La4Co2ZnCd2 (Pm, no. 6) was studied in vdW-DF3-opt2, where its electronic density of states near the Fermi level (within about 0.2 eV) equals 0.827 states/eV per atom.

MnZr3O8 (R-3m, no. 166) was studied in HSE06, where its magnetic moment per atom equals 0.2 μB per atom.

Within PBEsol, ScAlSi2 (P-3m1) is found to have a heat of formation of -0.4 eV per atom.

CuAu-I ordered In0.5Ga0.5As (P-4m2, no. 115) was studied in LAK, where its V/N equals 27 Å^3/atom.

Within PET-MAD-S 1.6 (machine-learned potential), PbCdTe2 (P3m1) (remark: without LO-TO splitting) is found to have a highest optical phonon frequency at Γ of 140 cm⁻¹.

Within MACE-MPA-0 (machine-learned potential), ordered Ag5AuIn1.5Ga0.5 (Pmmm, no. 47) is found to have a heat of formation of -0.1 eV per atom.

Within MS1, ordered Ba0.5Sr0.5S0.5Te0.5 (R3m, no. 160) is found to have an electron effective mass of 0.42 m_e.

Within LDA, ordered Mg0.6Zn0.4S0.4Te0.6 (Imm2, no. 44) is found to have a V/N of 26 Å^3/atom.

Within rSCAN, ZnTe (P63/mmc) is found to have an electronic density of states near the Fermi level (within about 0.2 eV) of 0.269 states/eV per atom and a Fermi-surface average of vF of 4.954 10⁵ m/s.

Within PBEsol, RuGa2 (P4/mmm) is found to have a heat of formation of -0.2 eV per atom. Experiment gives RuGa2 (Fddd) a formation enthalpy of -0.4249 eV/atom (powder, high-temperature direct synthesis calorimetry).

Within r2SCAN, TiGeO4 (P2_1/c, no. 14) is found to have a V/N of 10 Å^3/atom.

Hf3Co6B3Si2Ge (Fmm2, no. 42) was studied in r2SCAN+rVV10+SOC, where its electronic density of states near the Fermi level (within about 0.4 eV) equals 0.432 states/eV per atom.

Within TM, Nb4Pb4BiSb3 (I4mm) is found to have a calculated Eg of 0.0 eV.

Within AM05, PbCuTiH6 (F-43m, no. 216) is found to have an electronic density of states near the Fermi level (within about 0.2 eV) of 0.440 states/eV per atom, an electron spin polarization in an energy window around EF of 60.85 % and a maximum local spin moment of 0.440 μB.

WFe2Ni (P4/mmm, no. 123) ((001) in-plane biaxial strain of +0.8%) was studied in PBEsol+DMFT, where its largest local d moment surviving at long times in the paramagnet equals 0.496 μB, its instantaneous d-shell moment (maximum over sites) equals 1.825 μB and its quasiparticle mass renormalisation equals 1.659.

CsAsCl6 (R-3m, no. 166) was studied in r2SCAN, where its electron effective mass equals 0.75 m_e.

Within HSE06, Gd2Ag2In (P4/mbm) is found to have a magnetic moment per atom of 3.0 μB per atom.

Within MACE-MPA-0 (machine-learned potential), IrPt2AgAl4 (Pmmm, no. 47) is found to have a V/N of 15 Å^3/atom.

Ni5GaP (P4/mmm, no. 123) ((100) in-plane biaxial strain of +1.6%) was studied in SCAN+rVV10, where its electronic density of states near the Fermi level (within about 0.2 eV) equals 0.182 states/eV per atom.

Ta3MoSi2 (Fmm2) was studied in PBEsol, where its calculated Eg equals 0.0 eV.

Within PBEsol, HfPd6Ge6 (P6/mmm) is found to have a heat of formation of -0.4 eV per atom.

Within B3LYP, Sr4Hf3O10 (I4/mmm, no. 139) (pressure: 5 GPa) is found to have a calculated Eg of 5.6 eV.

Within PBEsol, Mn14CrCo (P4/mmm, no. 123) is found to have a D_calc of 8.809 g/cc, an average nearest-neighbor distance of 2.437 Å, a cell length a of 4.899 Å, a length of lattice vector c of 6.912 Å and an avg. NN distance at the Cr site (12 neighbors) of 2.458 Å.

Pb2BiInS5 (Cmc2_1, no. 36) was studied in r2SCAN, where its V/N equals 25 Å^3/atom.